Simulation summary

Crystal & Symmetry & System & experimental value & Functional & Result \\
\hline
PbSi₅C₅Sn & Cm & lattice fixed to that of GeSi₅C₅Sn & - & PW91 & theoretical band gap 0.00 eV \\
InTe & Pnnm & - & InTe (tetragonal, I4/mcm): density 6.29 g/cm³ & DFT-PBEsol & density 6.932 g/cm³; mean distance to the nearest neighbour 2.918 Å; lattice constant a 4.390 Å; lattice constant b 12.06 Å; lattice constant c 4.389 Å; mean distance from the Te site to its 3 nearest neighbours 3.046 Å \\
Zn2Sc3AlO8 & R-3m & - & - & DFT-PBE & hole mass (harmonic mean over directions) 0.946 m_e \\
Ni₂PtCoSi₄ & Pm & uniaxial [001] strain of +1% & - & SevenNet-l3i5 (machine-learned potential) & energy relative to the unstrained cell 0.346 meV/atom; uniaxial stress, positive in tension 0.855 GPa \\
SnPb₄S₄Te & R3m & uniaxial [010] strain of +3% & - & DFT-PBEsol & energy relative to the unstrained cell 4.404 meV/atom; uniaxial stress, positive in tension 1.763 GPa \\
α-MoSi2 & I4/mmm & -0.8% uniaxial strain along [110] & unstrained MoSi2 (I4/mmm): volume 13.42 Å³/atom (diffraction) & DFT-PBE & volume 13.5 Å³ per atom \\
In₄Te₂SeS & P3m1 & - & - & PET-OMat-S+D3(BJ) (machine-learned potential) & shear modulus (Hill average) 12.91 GPa; Young's modulus (Hill average) 33.51 GPa; elastic constant C11 56.37 GPa; elastic constant C12 21.26 GPa; elastic constant C13 14.42 GPa; elastic constant C33 40.71 GPa \\
Ga₄MgBa & Pmmm & - & - & DFT-PBEsol & theoretical band gap 0.00 eV \\